Computed values

* Ba3Mg6Cu2AgIn3 (Fmm2): SOGGA (remark: doubtful: it includes the strain energy of another functional's geometry) formation energy per atom -0.15 eV atom⁻¹
* MoW2Ta3 (P3m1), (11-20) surface, 4.6 Å film: r2SCAN+SOC calculated VBM–CBM gap 0.00 eV
* InTi (Pmma), (110) surface, 10.2 Å film: DFT-LDA workfunction 3.86 eV
* In2CdCu2Se5 (Cm), (010) surface, 6.2 Å film: HSE06 hybrid DFT VBM depth below vacuum 4.95 eV
* In2GeTe (I-42d), (110) surface, 9.0 Å film: HSE06 hybrid DFT VBM depth below vacuum 4.92 eV
* TaMo2S3Se3 (Cm): r2SCAN-L mean density of states in a window of roughly ±0.2 eV centred on E_F 0.345 states/eV per atom
* Ga3Pd2Ca (P6/mmm), Ca-site Y (Y(Ca)), 1 in 6: r2SCAN+SOC mean density of states in a window of roughly ±0.4 eV centred on E_F 0.404 states/eV per atom
* Li2KSbSe4 (I-42m), (100) surface, 10.5 Å film: GW (G0W0@r2SCAN) calculated VBM–CBM gap 3.84 eV
* 4H-ZnS (P6_3mc), S-site Sn (Sn(S)) (site 1 of 2), 1 in 16: HSE06 hybrid DFT (remark: doubtful: it includes the strain energy of another functional's geometry) energy of substitution 4.86 eV
* TiPdGe (F-43m): HSE06 hybrid DFT calculated widest band gap in the vicinity of the Fermi level 0.974 eV, calculated E_gap (HOMO-LUMO) 0.974 eV
* Zr3HfC2 (P-3m1): r2SCAN meta-GGA formation energy per atom -0.75 eV atom⁻¹
* BaCu2Se2 (P-3m1), (11-20) surface, 10.4 Å film: r2SCAN meta-GGA EA 2.18 eV
* TaSi2C3 (Cm), neutral Ta on the Si site (Ta(Si)) (site 3 of 4), 36-atom cell, from the pure elements: DFT (PBEsol) formation energy 1.29 eV
* Mo2ULi2O10 (P-1), neutral O-site vacancy (V(O)) (site 4 of 5), 30-atom cell, from the pure elements: MS2 (remark: doubtful: it includes the strain energy of another functional's geometry) formation energy 4.83 eV
* Mo5V3 (Im-3m): r2SCAN meta-GGA unit-cell edge length a 6.166 Å
* gamma AlTi, Al-site Mg (Mg(Al)), 25% Mg: DFT (PBEsol) mean density of states in a window of roughly ±0.4 eV centred on E_F 0.966 states/eV per atom
* TiIrCoAl (P4mm), Cu substituting for Ir, 1 in 8: vdW-DF2 (remark: doubtful: it includes the strain energy of another functional's geometry) energy of substitution 1.26 eV
* Al3PAs2 (I-4m2), neutral H interstitial (H(i)), 30-atom cell, from the pure elements: mBEEF formation energy 2.16 eV
* CdSiN2 (Pna2_1), N-site O (O(N)) (site 2 of 2), 1 in 16: r2SCAN meta-GGA energy of substitution -1.26 eV
* Co2PtPdGe2 (P4mm): DFT (PBEsol) mean density of states in a window of roughly ±0.4 eV centred on E_F 0.982 states/eV per atom, spin polarization P close to the Fermi level -35.38 %, maximum spin magnetic moment on a single atom 0.439 μ_B
* ZrHfO4 (I4_1/amd), (110) surface, 7.1 Å film: HSE06 hybrid DFT average nearest-neighbor distance 2.021 Å, z_max − z_min of the slab's atomic positions 5.553 Å, minimum nearest-neighbour distance 1.992 Å
* NaICl2 (R-3m), neutral Cl-site vacancy (V(Cl)), 28-atom cell: r2SCAN meta-GGA (remark: doubtful) net spin magnetization integrated over the cell 0.010 μ_B, maximum spin magnetic moment on a single atom 0.131 μ_B
* Al4Co6MoTi (I4/mmm): DFT (PBEsol) formation energy per atom -0.47 eV atom⁻¹
* Np2SO (P4/mmm): HSE06 hybrid DFT magnetization M 2.10 μ_B/atom
* GaCu2Ni3 (P-3m1), Cu-site Ag (Ag(Cu)), 1 in 12: DFT (PBEsol) unit-cell edge length a 3.989 Å, lattice constant c 4.898 Å, average bond length at the dopant site (14 nearest neighbors) 2.645 Å, per-atom volume change ΔV/V_0 1.446 %
* TaO2 (P21/c): DFT (PBEsol) atomic volume 11.5 Å^3/atom; vs experiment: TaO2 (I41/a): volume 11.31 Å³/atom (diffraction)
* La4GaSb (C2/c), (100) surface, 4.1 Å film: HISS workfunction 2.82 eV
* Hf5Zr2N2 (C2/m): DFT (PBEsol) Debye temperature derived from elastic moduli 296.9 K
* Al2GaP3 (P2_1), Ga-site Zn (Zn(Ga)), 1 in 4: r2SCAN meta-GGA unit-cell edge length a 3.846 Å, b lattice parameter 6.364 Å, lattice constant c 10.20 Å, average bond length at the dopant site (4 nearest neighbors) 2.361 Å, per-atom volume change ΔV/V_0 -0.200 %
* Ni (Fm-3m), (111) surface, 12.0 Å film: r2SCAN meta-GGA (remark: doubtful: it includes the strain energy of another functional's geometry) specific surface energy 2.12 J/m^2; vs experiment: Ni (Fm-3m): mean surface energy 1.82 J/m²
* Pb8SSe6Te (Cmmm), Cl substituting for Se (site 2 of 2), 1 in 12: r2SCAN meta-GGA energy of substitution -0.15 eV
* AlZnNi4Zr2 (P-3m1), (11-20) surface, 10.1 Å film: DFT-LDA workfunction 4.50 eV